{"compound": "fergusonite LaNbO4", "space_group": "C2/c", "method": "r2SCAN+rVV10", "volume [Å^3/atom]": 13.8, "observed": "volume 13.95 Å³/atom (diffraction)"}
{"compound": "Co₅Ni", "space_group": "P-62m, #189", "method": "DFT-r2SCAN", "volume [Å^3/atom]": 10.6}